DFT results

AgGeNS (C2/c, No. 15) by r²SCAN => volume per atom 20.1 Å^3/atom
CdZn2SeTe2 (I-4m2) by vdW-DF3-opt2 => calculated bandgap energy 0.62 eV
tin(IV) oxide (I4/m, No. 87) by HSE06 (remark: without LO-TO splitting) => highest phonon wavenumber at q = 0 (without LO–TO splitting) 760 cm-1 [lab value: SnO2 (rutile, P42/mnm): highest zone-centre phonon 779.2 cm⁻¹ (powder, Raman)]
Ca2La4CoNi3 (Cm, No. 8), biaxially strained by +2% in the (001) plane, cell otherwise fixed by r²SCAN (remark: without LO-TO splitting) => highest phonon wavenumber at q = 0 (without LO–TO splitting) 159 cm-1
TiMnIrNi (Pmmm, No. 47) by GGA-PBEsol (remark: not the ground state; doubtful: it relaxed to a cell whose proportions differ from the given one's by over 8%) => lowest Γ-point phonon frequency excluding acoustic modes (imaginary reported as negative) 153.1 cm-1
ZnMnO3 (R-3, No. 148) by r²SCAN+rVV10 => largest local magnetic moment (spin contribution) 2.644 μB
CeIr (P63/mmc) by GGA-PBEsol => C13 94.04 GPa, C33 212.9 GPa, C44 32.68 GPa, Poisson's ratio (Voigt–Reuss–Hill average) 0.383, longitudinal wave velocity of the polycrystalline aggregate 3.734 km/s, S-wave velocity of the polycrystalline material 1.627 km/s
GaAl2P3 (I-4m2), +1.2% uniaxial strain along [001] by GGA-PBEsol => volume per atom 20.4 Å^3/atom